At the DFT-LDA level, a 2D sheet of BiInSe3 in C2/m (1 ML) shows a cleavage energy of 0.23 J m⁻².

According to GGA-PBEsol, Li(i)[0] in zirconium ditelluride in P-3m1 (27-atom supercell, Zr-rich conditions) (remark: doubtful: it includes the strain energy of another functional's geometry) has a formation energy of -1.26 eV.

At the HSE06 hybrid DFT level, In4Ga2AsP5 in Cm shows a computed Eg of 1.51 eV.

According to GGA-PBE, In4PAs2Sb in Pm has a ΔHf of -0.20 eV/atom.

At the DFT-LDA level, the (100) surface of ZrO2 in P42/nmc (9.1 Å film) (remark: doubtful: it includes the strain energy of another functional's geometry) shows a specific surface energy of 1.73 J m⁻². Experimentally, ZrO2 (tetragonal, P42/nmc) has a mean surface energy of 0.9 J/m² (powder, nanostructure, surface enthalpy, nanocrystalline, area from XRD crystallite size, oxide melt solution calorimetry).

At the MACE-MPA-0 (machine-learned potential) level, SiGe in Iba2 shows a mean atomic volume of 19.8 Å³/atom.

At the GGA-PBEsol level, the HfPtGe2(100) surface in Pmn2_1 (slab thickness = 3.8 Å) shows a conduction band minimum below the vacuum level of 4.13 eV.

At the PET-OMat-S (machine-learned potential) level, A15 triniobium aluminide shows a Hill shear modulus of 29.58 GPa, an E_Hill of 83.03 GPa, a second-order elastic constant C11 of 180.0 GPa, a second-order elastic constant C12 of 125.5 GPa, a second-order elastic constant C44 of 31.25 GPa and a Poisson's ratio (Voigt–Reuss–Hill average) of 0.404.

At the GGA-PBEsol level, Li(Ag)[0] in Li2ScAg2 in C2/m (30 atoms/cell) shows an average nearest-neighbor outward relaxation at the defect site of 0.025 angstrom and a maximum host-atom displacement Δr_max of 0.152 angstrom.

According to PET-OMat-S (machine-learned potential), the wurtzite cadmium sulfide(11-20) surface (slab thickness = 4.1 Å) has a specific surface energy of 0.27 J m⁻².

At the PBE+D3+U level, the (100) surface of Zn3O2S in Imm2 (6.9 Å film) shows a conduction band minimum below the vacuum level of 4.19 eV.

At the GGA-PBEsol level, the WMo3(0001) surface in R-3m (slab thickness = 3.6 Å) shows a specific surface energy of 3.46 J m⁻².

At the GGA-PBE level, the (001) surface of HfZr2N3 in Immm (14.6 Å film) shows a mean nearest-neighbor separation of 2.226 angstrom, a film thickness (nucleus to nucleus) of 12.74 angstrom and a separation of the closest pair of atoms of 2.156 angstrom.

At the MACE-MPA-0 (machine-learned potential) level, W(Ta)[0] in Ta2W2CN3 in Cmm2 (32-atom cell, μi = μi(pure element)) shows a formation energy of 1.23 eV.

According to GGA-PBE, Na2BaMgP2O8 in P-3 has a ΔHf of -2.59 eV/atom.

According to PET-MAD-S 1.6 (machine-learned potential), the (001) surface of NbW in P21/m (10.6 Å film) has a specific surface energy of 2.87 J m⁻².

According to optB88-vdW, a 2D sheet of HfSeTe in P3m1 (5L) has an electronic density of states near the Fermi level (within about 0.2 eV) of 0.166 states/eV per atom.

According to PBEsol+D3(BJ), InGa2Al2PAs4 in Cm has a direction-averaged hole mass mh (harmonic mean) of 0.126 mₑ.

At the GGA-PBEsol level, C(N) in zinc-blende gallium nitride in F-43m (substitution level 1/16) (remark: doubtful) shows a ΔE_sub of 3.64 eV.

At the PBE+D3(BJ) level, Se(S)[0] (next to 1 Ga and 2 In) in In4Ga4S3Se5 in Pm (32 atoms/cell) shows a computed width of the largest electronic gap close to EF of 0.645 eV and a computed energy gap between occupied and unoccupied states of 0.645 eV.

According to r²SCAN+rVV10, the magnesium oxide(110) surface (slab thickness = 4.5 Å) has an E_vac − E_VBM of 4.64 eV. When MgO (Fm-3m) is measured, the ionisation energy is 9.1 eV (UPS).

According to GGA-PBEsol, the Ni2In3(10-10) surface in P-3m1 (slab thickness = 7.5 Å) has a specific surface energy of 1.42 J m⁻².

At the GGA-PBE level, Ge substituting for Sb (site 4 of 4) in BaCaSb4 in Pm (1 in 16) shows a cell length a of 4.799 angstrom, a unit-cell edge length b of 4.368 angstrom, a cell length c of 9.475 angstrom, a mean dopant-site bond length (CN = 2) of 2.825 angstrom and a relative change in mean atomic volume of -0.961 %.

According to GGA-PBEsol, In(Ta) (site 2 of 4) in TaSiC2 in P3m1 (dopant: In, 8.33%) has an electronic density of states near the Fermi level (within about 0.4 eV) of 0.236 states/eV per atom.

At the GGA-PBE level, cristobalite silica in P4_12_12 (remark: doubtful: it includes the strain energy of another functional's geometry) shows a ΔHf of -2.68 eV/atom. In the lab, it shows a formation enthalpy of -908.3 kJ/mol (298 K).

At the PET-OMat-S (machine-learned potential) level, the Ag2NiSn(100) surface in P4/nmm (slab thickness = 8.3 Å) shows a specific surface energy of 0.83 J m⁻².

At the MACE-MPA-0 (machine-learned potential) level, Sn2GeSeTe2 in P3m1 shows a min. optical phonon freq. at Γ (imag. as negative) of 47.80 cm⁻¹.

According to GGA-PBEsol, a (100) thin film of Pd2GaSb (thickness ≈ 7 Å, indices referred to the ordered cell) has an electron work function of 4.63 eV.

At the DFT-LDA level, a 2D sheet of BiSbS3 in R3m (2L) shows a cleavage energy of 0.22 J m⁻².

At the r2SCAN meta-GGA level, K2ReI4Cl2 in I4/mmm shows a net magnetic moment μ of 0.33 μB per atom.

At the GGA-PBE level, the (001) surface of Co in Fd-3m (5.9 Å film) shows an electronic density of states near the Fermi level (within about 0.2 eV) of 1.223 states/eV per atom, a spin polarisation near the Fermi level of -78.89 % and a maximum local spin moment of 1.859 Bohr magnetons.

At the HSE06@PBE level, the cubic cadmium fluoride(111) surface (slab thickness = 6.2 Å) shows an E_vac − E_VBM of 9.89 eV. When CdF2 (Fm-3m) is measured, the ionisation energy is 11.7 eV (photoemission threshold, Ar-sputtered and annealed surface, UPS).